cubic Laves phase NbCr2 by rev-vdW-DF2 -> formation energy from the elements 0.0 eV atom⁻¹ [measured: formation enthalpy = -8.701 kJ/mol, or -0.03006 eV/atom (drop solution calorimetry)]
rock-salt barium monoselenide (No. 225) by BEEF-vdW -> elastic constant C33 77.2 GPa, elastic constant C44 15.5 GPa, elastic constant C66 15.5 GPa
bixbyite In2O3 (Ia-3) by r2SCAN+D3 -> average volume per atom 13 Å^3/atom [measured: volume = 12.94 Å³/atom (diffraction)]
ZnSc2S4 thiospinel by HSE06+D3 -> formation energy from the elements -1.9 eV atom⁻¹
wurtzite MgTe (P63mc) by SCAN -> lattice parameter along the a axis 4.575 Å, lattice constant c 7.424 Å [measured: a = 4.54, c = 7.395 Å]
Li3BO3 (P21/c) by PBE+D3 -> calculated Eg (direct) 5.59 eV
LiCrGe2O6 (P21/c) by rev-vdW-DF2 -> lattice parameter along the a axis 9.618 Å, unit-cell parameter b 8.730 Å, lattice constant c 5.343 Å, β angle 103.08 degrees [measured: a = 9.792, b = 8.715, c = 5.335 Å (monoclinic pyroxene, low-temperature, 2 K, neutron powder diffraction, on the paper's own axes)]
TbN (Fm-3m) by r²SCAN -> average volume per atom 15 Å^3/atom [measured: volume = 15.01 Å³/atom (diffraction)]